Calculated properties

| Compound | Symmetry | System | Method | Result | expt. |
|---|---|---|---|---|---|
| B32 sodium thallide | - | - | PET-MAD-S 1.6 (machine-learned potential) | formation energy -0.19 eV/atom | formation enthalpy = -33.08 kJ/mol, or -0.1714 eV/atom (298 K) |
| monoclinic SnGeBi4Te8 | No. 12 | - | rVV10 | volume 34.7 Å³/atom | - |
| orthorhombic CuIn4 | No. 68 | - | PET-MAD-S 1.6 (machine-learned potential) | shear modulus (Hill average) 13.81 GPa; Young's modulus (Hill average) 37.11 GPa; Poisson's ratio (Hill average) 0.344; longitudinal speed of sound in a polycrystal 2.784 km/s; transverse speed of sound in a polycrystal 1.358 km/s; elastic Debye temperature 159.3 K | - |
| tetragonal zinc chromite | No. 141 | - | r²SCAN | lattice constant a 5.904 Å; lattice constant c 8.251 Å | a = 5.889, c = 8.317 Å (6.9 K, synchrotron X-ray powder diffraction) |
| hexagonal diamond elemental silicon | No. 194 | - | GGA-PBE | volume 20.4 Å³/atom | Si (Fd-3m): volume = 20.02 Å³/atom (298 K, diffraction) |
| (110)-oriented CaF2-type platinum dialuminide surface | - | 6.3 Å thick film | r²SCAN | mean distance to the nearest neighbour 2.502 Å; distance between the film's outermost nuclei 4.007 Å; shortest distance between two atoms 2.490 Å | - |
| cubic Y4MgZnSe8 | No. 216 | - | GGA-PBEsol | volume 26.8 Å³/atom | - |
| trigonal ordered AlSe0.75S0.25 | No. 156 | Si_Al (site 2 of 4), 1 out of 16 | PBE+D3(BJ) | lattice constant a 3.668 Å; lattice constant c 16.07 Å; mean distance from the doped site to its 4 nearest neighbours 2.406 Å; change in volume per atom -1.878 % | - |
| (110)-oriented chromium orthovanadate-III surface | - | 9.3 Å thick film | GGA-PBE | ionization energy 4.98 eV | - |
| rhombohedral PbCdTe2 | No. 160 | - | PBE+D3(BJ) | elastic constant C13 8.87 GPa; elastic constant C33 25.58 GPa; elastic constant C44 2.09 GPa; Poisson's ratio (Hill average) 0.353 | - |
| (010)-oriented orthorhombic Au2Ag surface | No. 71 | 6.1 Å thick film | GGA-PBEsol | work function 4.98 eV | - |
| (11-20)-oriented trigonal Al2NP surface | No. 156 | 8.7 Å thick film | HSE | calculated smallest direct gap 1.956 eV | - |